Calculated properties

formula; space group; system; lab value; method; remark; result
AlTi4N3 MAX phase; -; -; bulk modulus = 185 GPa (sound velocities); vdW-DF2; -; B0 177 GPa
zincblende gallium phosphide; -; -; bulk modulus = 89.3 GPa; DFT-HSE06; -; B0 87 GPa
Cs3As; P63cm; -; volume = 46.77 Å³/atom (293 K, diffraction); DFT-PBEsol; -; volume per atom 45.2 Å^3/atom
zincblende zinc selenide; F-43m; -; highest zone-centre phonon = 205 cm⁻¹ (zinc blende, powder, 300 K, Raman scattering); rev-vdW-DF2; without LO-TO splitting; ω_max(Γ) 201 1/cm
Dy2S3; Pnma; -; volume = 21.40 Å³/atom (diffraction); RPBE; -; volume per atom 22.3 Å^3/atom
YBCO (Ba2YCu3O7); -; -; shear modulus = 38.5 GPa (291 K, bulk YBCO with microcracks), Young's modulus = 189 GPa (orthorhombic, 300 K, TSMG-textured, AFM force spectroscopy), Poisson's ratio = 0.21 (ceramic, oxygen content 7-x); revPBE+D3; -; "isotropic shear modulus 58.7 GPa; aggregate Young's modulus 151 GPa; ν (polycrystalline) 0.286; elastic stiffness constant C11 220 GPa; elastic stiffness constant C12 118 GPa; elastic stiffness constant C13 63.9 GPa"
bismuth copper oxyselenide (BiCuOSe); P4/nmm; -; -; HSEsol; -; E_form -0.73 eV/atom
orthorhombic BeSiN2; Pna21; -; -; vdW-DF-cx; -; "isotropic shear modulus 173 GPa; aggregate Young's modulus 412 GPa; ν (polycrystalline) 0.192; elastic stiffness constant C11 492 GPa; elastic stiffness constant C12 121 GPa; elastic stiffness constant C13 76.9 GPa"
antigorite m = 17 (Mg48Si34O85(OH)62); -; -; -; B3LYP, Reuss's bound, as under hydrostatic pressure; -; B0 47 GPa
Zr2Ga; I4/mcm; -; -; r2SCAN+D4; -; magnetization M 0.00 μ_B/atom
RhSn2; I4/mcm; -; -; HSEsol; -; E_form -0.56 eV/atom
cubic double perovskite barium zinc tungstate; -; -; a = 8.116 Å; PBE+D3; -; lattice constant a 8.140 angstrom
hcp Y; P63/mmc; -; longitudinal speed of sound = 4.38 km/s, transverse speed of sound = 2.38 km/s (293 K), Debye temperature = 258 K (α, 0 K, from elastic constants); revPBE+D3; -; "longitudinal sound velocity 4.07 km/s; transverse sound velocity vt 2.42 km/s; characteristic Debye temperature Θ 253 K"
Bi2ZnB2O7; Pba2; -; -; optB88-vdW; -; B0 102 GPa
europium (Eu); Im-3m; -; Eu (bcc, Im-3m): bulk modulus = 8.3 GPa (300 K); LAK; -; B0 19 GPa
BaSn5; P6/mmm; -; Debye temperature = 182 K (roughly, from the low-temperature heat capacity, on a single crystal); DFT-PBE; -; "longitudinal sound velocity 2.91 km/s; transverse sound velocity vt 1.50 km/s; characteristic Debye temperature Θ 157 K"
ZrSi2; Cmcm; -; Young's modulus = 234.8 GPa (ceramic, 293 K, hot pressed, grain size 20-30 um), Poisson's ratio = 0.22; revPBE; -; "isotropic shear modulus 92.5 GPa; aggregate Young's modulus 221 GPa; ν (polycrystalline) 0.197; elastic stiffness constant C11 228 GPa; elastic stiffness constant C12 73.5 GPa; elastic stiffness constant C13 84.3 GPa"
FeSi-type osmium monosilicide; P2_13; -; band gap = 0.34 eV (cubic FeSi type, 300 K); r2SCANh; -; computed Eg^dir 1.16 eV
sphalerite-type cadmium selenide; -; -; CdSe (P63mc): bulk modulus = 53.2 GPa (ultrasonics); DFT-HSE06; -; B0 50 GPa
B2 NiAl; Pm-3m; -; formation enthalpy = -28.1 kcal/mol, or -0.609 eV/atom (298 K); PBE0; -; E_form -0.73 eV/atom
thulium phosphate (TmPO4); I4_1/amd; -; bulk modulus = 135 GPa (zircon, high-pressure powder XRD); vdW-DF-cx; -; B0 160 GPa
SeO2; P42/mbc; -; formation enthalpy = -225.4 kJ/mol (298 K); vdW-DF2; -; E_form -0.74 eV/atom
cesium antimony bromide (Cs3Sb2Br9); P-3m1; -; volume = 37.80 Å³/atom (diffraction); vdW-DF-cx; -; volume per atom 36.8 Å^3/atom
carbon (C); Fd-3m; -; zone-centre LO phonon = 1333 cm⁻¹ (diamond, 300 K); BLYP; -; NAC-corrected ω_max at Γ 1261 1/cm
NbPt3; P2_1/m; -; -; vdW-DF3-opt2; -; E_form -0.69 eV/atom
diopside (calcium magnesium metasilicate); C2/c; -; bulk modulus = 113 GPa (clinopyroxene, elasticity measurement); vdW-DF3-opt2; -; B0 113 GPa
Mn3Ta2O8; I4_1/a; using the r2SCAN+U-optimized structure; -; r2SCAN0; -; computed Eg^dir 5.05 eV
scandium chloride (ScCl3); R-3; -; formation enthalpy = -925.1 kJ/mol, or -2.397 eV/atom (298 K); DFT-PBEsol; -; E_form -2.21 eV/atom
Na; Im-3m; -; a = 4.29 Å (bcc, 298 K); r2SCAN+D4; -; lattice constant a 4.220 angstrom
BaSm2ZnO5; Pnma; -; -; revPBE; 4f levels left out; computed Eg^dir 3.04 eV
potassium dimolybdate (K2Mo2O7); P-1; -; static permittivity = 9.8 (ceramic, microwave, cold sintered, 94.1% dense); DFT-HSE06; -; static k value 11.2
NdN; Fm-3m; -; -; DFT-HSE06; 4f levels left out; computed Eg^dir 0.69 eV